BaPb3Al2Ta2O12 [I4mm]
functional: GGA-PBEsol
lowest zone-center optical phonon frequency (negative if imaginary): 41.86 cm^-1

Al3In2N5 [R-3m]
functional: HSEsol
calculated min. direct gap: 3.307 eV

Ga2TeSe [P63mc], (0001) in-plane biaxial strain of +3%
functional: PBE+D3(BJ)
remark: without LO-TO splitting
maximum zone-center phonon frequency (no LO-TO splitting): 278 cm^-1

Pb2ScNbO6 [Amm2], on the lattice of Pb2InNbO6
functional: GGA-PBEsol
calculated min. direct gap: 2.800 eV
experiment: unstrained Pb2ScNbO6 (alloy, Pm-3m): band gap = 3.2 eV (optical absorption edge)